DFT results

Calculations on a two-dimensional structure of tantalum disulfide (strained +0.75% along both in-plane axes) with DFT (PBEsol) yield a density of states within about 0.2 eV of the Fermi level of 0.499 states/eV per atom, an energy relative to the unstrained cell of 1.275 meV/atom and a mean in-plane stress, positive in tension of 0.915 N/m.
Calculations on fluorite-type PtIn2 (pressure: 3 GPa) with SevenNet-0 (machine-learned potential) yield a lowest optical phonon at the zone centre (negative if imaginary) of 114.3 cm⁻¹.
Calculations on a two-dimensional structure of ordered Mo0.5W0.5Te2 (strained +0.75% along both in-plane axes) with HSE06@PBE yield a calculated smallest direct gap of 1.663 eV.
With r2SCAN meta-GGA, we obtain for ZrNbWC3 (P3m1) an energy of formation of -0.56 eV per atom.
With PBE+U, we obtain for Eu2Mn5Al12 (R-3m) an energy of formation of -0.23 eV per atom.
Calculations on barium zirconium selenide (P63/mmc) with LAK yield a calculated band gap of 0.00 eV.
Calculations on HfNbO4 (P21) with DFT (PBE) (remark: doubtful) yield a density of states within about 0.4 eV of the Fermi level of 0.412 states/eV per atom.
Calculations on GaBP2 (P3m1) (under biaxial strain of +0.8% in the (0001) plane) with GLLB-SC yield a mean electron mass of 0.33 electron masses.
With DFT (PBEsol), we obtain for Ba2LaNbO6 (C2/m) (under biaxial strain of -3% in the (100) plane) a lattice constant a of 10.46 Å, a lattice constant b of 5.873 Å, a lattice constant c of 5.961 Å, a density of 6.514 g/cm³, a mean distance to the nearest neighbour of 2.145 Å and a shortest distance from La to its first shell of neighbours of 2.292 Å.
Calculations on LaLuO3 (P3m1) with PW91 yield a calculated band gap of 4.13 eV. When LaLuO3 (Pnma) is measured, the optical gap is 5.6 eV (at an unstated temperature, on a single crystal).
With r2SCAN meta-GGA, we obtain for PbTiO2S (P4mm) (pressure: 5 GPa) (remark: doubtful) a mean electron mass of 0.88 electron masses.
Calculations on W2MoCo (Fm-3m) (under uniaxial strain of +0.8% in the [111] direction) with SevenNet-0 (machine-learned potential) yield an energy relative to the unstrained cell of 0.309 meV/atom and a uniaxial stress, positive in tension of 0.840 GPa.
Calculations on Pb2ZrNbO6 (P4/mmm) ([110], [001] shear strain component = +2.4%) with DFT (PBEsol) (remark: doubtful: the cells may differ in a second way, such as a distortion that only some of them made, so their differences needn't come from the stated change) yield a density of states within about 0.2 eV of the Fermi level of 0.327 states/eV per atom, an energy relative to the unstrained cell of -1.184 meV/atom and a shear stress of 0.430 GPa.
Calculations on Ba2Bi2O5 (P21/c) with r2SCAN meta-GGA yield a hole mass (harmonic mean over directions) of 1.462 m_e.
Calculations on LaPdCdCu (F-43m) with SevenNet-l3i5 (machine-learned potential) yield a volume of 21.2 Å³ per atom.
Calculations on Co2PtAl (Pmmm) with EAM (force field) yield a lowest optical phonon at the zone centre (negative if imaginary) of 106.1 cm⁻¹.
Calculations on trigonal Te (P3221) (+1.6% biaxial strain in the (0001) plane, other dimensions held) with rev-vdW-DF2 (remark: without LO-TO splitting) yield a top optical phonon of 125 cm⁻¹. In experiments on unstrained Te (hexagonal (trigonal) tellurium, P3121), the highest zone-centre phonon is 141.1 cm⁻¹ (Raman).
With DFT (PBE), we obtain for Ir2NiCuAl4 (Cmmm) an energy of formation of -0.69 eV per atom.
With MACE-MPA-0 (machine-learned potential), we obtain for titanium orthosilicate (I41md) a lowest optical phonon at the zone centre (negative if imaginary) of 152.8 cm⁻¹.
Calculations on ordered Sn0.125Si0.875C (R3m) (under biaxial strain of +2% in the (0001) plane) with DFT (PBE) yield a strain normal to the (0001) plane of -0.419 %.
With PBE+D3(BJ), we obtain for ordered In0.5Ga0.5S (R3m) (under biaxial strain of +1% in the (0001) plane) (remark: without LO-TO splitting) a top optical phonon of 317 cm⁻¹.
Calculations on Pt6ZnSi (P4/mmm) with WC yield a calculated band gap of 0.00 eV.
Calculations on Sr2AlMnO5F (Pmmm) with HSEsol (remark: not the ground state) yield a largest spin moment on one atom of 2.504 μB.
With GLLB-SC, we obtain for a two-dimensional structure of indium monotelluride a hole mass (harmonic mean over directions) of 0.845 m_e.